Calculated properties

| compound | symmetry | system | theory | remark | result | measured |
|---|---|---|---|---|---|---|
| La-Ni-Ag compound LaNi2Ag3 | P6/mmm, #191 | - | SevenNet-l3i5 (machine-learned potential) | - | stiffness matrix element C44 42.83 GPa; Poisson's ratio from the Hill-averaged bulk and shear moduli 0.315; longitudinal sound speed in the polycrystalline material 4.053 km s⁻¹; polycrystalline shear wave velocity 2.109 km s⁻¹; Debye temperature from elastic constants 265.4 K | - |
| Mo-Nb-W compound Mo8NbW | P-1, #2 | - | r2SCAN | - | mass density 10.93 g/cm^3; average distance from each atom to its closest neighbor 2.725 Å; a 5.245 Å; b lattice parameter 5.246 Å; c 6.339 Å; mean Nb-site bond distance (CN = 8) 2.754 Å | - |
| Rb2VF4 (rubidium vanadium fluoride) | I4/mmm, #139 | - | LC-ωPBE | - | G_H 21.68 GPa; E_Hill 55.58 GPa; maximum local spin moment 2.446 Bohr magnetons; Poisson's ratio from the Hill-averaged bulk and shear moduli 0.282; longitudinal sound speed in the polycrystalline material 4.211 km s⁻¹; polycrystalline shear wave velocity 2.321 km s⁻¹ | - |
| PbZn3Se2Te2 | Cm | on the lattice of CdZn3Se2Te2 | PBEsol | - | softest optical mode frequency at q = 0 (negative if unstable) 18.70 cm^-1 | - |
| KRb3Pt2H4 | P-4m2 | -0.8% uniaxial strain along [100] | PBEsol | without LO-TO splitting | highest Γ-point phonon frequency 2005 cm^-1 | - |
| Ag2CdGeSe2Te2 | Fmm2, #42 | - | PET-MAD-S 1.6 (machine-learned potential) | - | softest optical mode frequency at q = 0 (negative if unstable) 26.20 cm^-1; isotropic average of the lattice thermal conductivity tensor at room temperature 0.818 W/m·K; directionally averaged lattice thermal conductivity at room temperature without isotope scattering 0.821 W/m·K | - |
| YRu2AsSi | I4mm, #107 | - | HSE06 | - | DOS within ~0.2 eV of E_F 0.279 states/eV per atom | - |
| Cd3Zn2S3Se2 | R3m, #160 | - | PBEsol+U | - | calculated band gap 1.25 eV | - |
| silicon ditelluride (SiTe2) | I-42d, #122 | ε_[001] = +1.6%, uniaxial | r2SCAN | without LO-TO splitting | highest Γ-point phonon frequency 376 cm^-1 | - |
| RbKSrCaSb2 | Pmm2 | - | r²SCAN+D3(BJ) | doubtful: it includes the strain energy of another functional's geometry | E_mix (ref. RbKCa2Sb2 and RbKSr2Sb2, both P4mm) 10.93 meV per atom | - |
| Al2AsSb | R3m | +2% uniaxial strain along [0001] | PBEsol | - | volume 26.2 Å^3/atom | - |
| Fe3Al | Fm-3m | +3.6% biaxial strain in the (111) plane | r2SCAN | - | calculated band gap 0.00 eV | unstrained Fe3Al (Fm-3m): band gap = 0 eV (metallic, no gap) |
| matlockite-type bismuth oxide iodide | - | - | PET-OMat-S+D3(BJ) (machine-learned potential) | - | volume 24.1 Å^3/atom | volume = 24.16 Å³/atom (diffraction) |
| Ba-Ni compound BaNi3 | R-3m, #166 | ε_[0001] = +1%, uniaxial | PBEsol | - | DOS within ~0.2 eV of E_F 0.937 states/eV per atom; mean magnitude of the group velocity on the Fermi surface 2.724 10⁵ m/s; strain energy 0.737 meV per atom; uniaxial stress σ (positive in tension) 1.246 GPa | - |
| Zr2Ti3VO2 (zirconium titanium vanadium oxide) | Imm2, #44 | - | PET-MAD-S 1.6 (machine-learned potential) | without LO-TO splitting | highest Γ-point phonon frequency 523 cm^-1 | - |
| LiAgSO4 | I-4 | - | MACE-MPA-0 (machine-learned potential) | - | G_H 10.43 GPa; E_Hill 28.80 GPa; stiffness matrix element C11 55.52 GPa; stiffness matrix element C12 31.41 GPa; stiffness matrix element C13 34.78 GPa; stiffness matrix element C33 48.73 GPa | - |